Crystal & Space group & Case & Functional & Volume [Å³ per atom] & lab value \\
\hline
As1 Ga2 Rh5 & Pbam & +0.5% (100) biaxial strain & MACE-MPA-0 (machine-learned potential) & 14.4 & - \\
ordered In0.75Ga0.25Sb & R3m & ε_[0001] = +2.25%, uniaxial & PET-MAD-S 1.6 (machine-learned potential) & 33.9 & - \\
Al1 O3 Sc1 & C2/c & - & SevenNet-l3i5 (machine-learned potential) & 9.7 & Al1 O3 Sc1 (Pnma): volume 9.30 Å³/atom (283 K, diffraction) \\
ordered Ga1.5Al0.5AsBi & Pm & +2% (001) biaxial strain & PBE & 29.2 & - \\
C1 Hf1 N2 Nb2 & P3m1 & - & optB88-vdW & 11.3 & - \\
ordered In0.5Ga0.25Al0.25N & P3m1 & 30% unlike-species pairs, P3m1 ordering & MACE-MPA-0+D3(BJ) (machine-learned potential) & 13.2 & - \\
ordered Ge0.5Sn0.5S0.5Te0.5 & P4/mmm & - & MACE-MPA-0 (machine-learned potential) & 26.4 & - \\
Ag7 Li1 & Fm-3m & ε_[110] = +1.6%, uniaxial & PET-OMAD-S (machine-learned potential) & 16.4 & - \\
ordered PbS0.2Te0.8 & I4/mmm & +1% (001) biaxial strain & PBEsol & 32.6 & - \\
Ta5NbN6 & Cm & - & PET-MAD-S 1.6 (machine-learned potential) & 11.5 & - \\
Co1 Ge4 Pd1 & R-3m & 10 GPa & rVV10 & 16.2 & - \\
ordered Hf0.25Ti0.75N & R-3m & - & GFN1-xTB (tight binding) & 9.4 & - \\
bcc Fe & Im-3m & - & PBEsol & 10.8 & volume 11.76 Å³/atom (298 K, diffraction) \\
WAs & I41md & - & rev-vdW-DF2 & 16.5 & - \\
CuAu-ordered InGaP2 & P-4m2 & +1.5% uniaxial strain along [110] & GFN1-xTB (tight binding) & 24.2 & - \\
rock-salt RbCl & Fm-3m & - & MACE-MPA-0 (machine-learned potential) & 37.0 & volume 35.63 Å³/atom (diffraction) \\